Calculations on orthorhombic La2Pt2Ge (Immm, orthorhombic) with r²SCAN yield a mean atomic volume of 22.7 Å3/atom.
Calculations on NaSb(PO4)2 (C2/m) with r²SCAN yield a mean atomic volume of 12.8 Å3/atom.
Calculations on triclinic C8H12O4 (P-1, triclinic) with r2SCAN+rVV10 yield a mean atomic volume of 8.1 Å3/atom. In the lab, C8H12O4 (P-1) shows a volume of 8.70 Å³/atom (296 K, diffraction).
Calculations on tetragonal BaZn4Ge3 (P4/mmm, tetragonal) with r²SCAN yield a mean atomic volume of 20.0 Å3/atom.
With r²SCAN, we obtain for tetragonal Mn4Cu2Ga2N (P4/mmm, tetragonal) a mean atomic volume of 12.8 Å3/atom.
With r²SCAN, we obtain for orthorhombic CaLaIrGa (Amm2, orthorhombic) a mean atomic volume of 24.9 Å3/atom.
Calculations on CdH2I5 (P1) with r2SCAN+rVV10 yield a mean atomic volume of 38.7 Å3/atom.
Calculations on Ni3(P2O7)2 (P1) with r2SCAN+U yield a mean atomic volume of 11.4 Å3/atom.
With r2SCAN+rVV10, we obtain for orthorhombic CH4N4O2 (Fdd2, orthorhombic) a mean atomic volume of 8.3 Å3/atom. Measurements on it find a volume of 8.92 Å³/atom (diffraction).
Calculations on triclinic RbPTeO5 (P-1, triclinic) with r²SCAN yield a mean atomic volume of 16.9 Å3/atom.
With r²SCAN, we obtain for Ba3Mg2Zn4 (C2/m) a mean atomic volume of 30.5 Å3/atom.
Calculations on tetragonal ScCoRu2C (P4/mmm, tetragonal) with r²SCAN yield a mean atomic volume of 12.6 Å3/atom.
With r2SCAN+U, we obtain for cubic NaIn2CrF6 (Fm-3m, cubic) a mean atomic volume of 14.9 Å3/atom.
Calculations on orthorhombic Ba4Ag (Fdd2, orthorhombic) with r²SCAN yield a mean atomic volume of 58.5 Å3/atom.
With r2SCAN+U, we obtain for ZnVP2O7 (P-1) a mean atomic volume of 11.1 Å3/atom.
With r2SCAN+rVV10, we obtain for NaCuInBr6 (C2) a mean atomic volume of 27.8 Å3/atom.
With r²SCAN, we obtain for Ni3In7 (Im-3m) a mean atomic volume of 19.4 Å3/atom.
Calculations on Ba4SrAu4 (C2/m) with r²SCAN yield a mean atomic volume of 40.0 Å3/atom.
With r2SCAN+U, we obtain for orthorhombic GdFeO3 a mean atomic volume of 11.5 Å3/atom. When it is measured, the volume is 11.50 Å³/atom (diffraction).
With r²SCAN, we obtain for orthorhombic Ba2RhIr (Amm2, orthorhombic) a mean atomic volume of 30.7 Å3/atom.
With r²SCAN, we obtain for rhombohedral Co2RhIr3 (R-3m, rhombohedral) a mean atomic volume of 13.2 Å3/atom.
Calculations on orthorhombic Zr3C2 (Fddd, orthorhombic) with r²SCAN yield a mean atomic volume of 15.7 Å3/atom.
Calculations on tetragonal Pt5CuSi (P4/mmm, tetragonal) with r²SCAN yield a mean atomic volume of 15.0 Å3/atom.
Calculations on monoclinic Rb3U2TiTe6 (C2/m, monoclinic) with r2SCAN+rVV10 yield a mean atomic volume of 36.4 Å3/atom.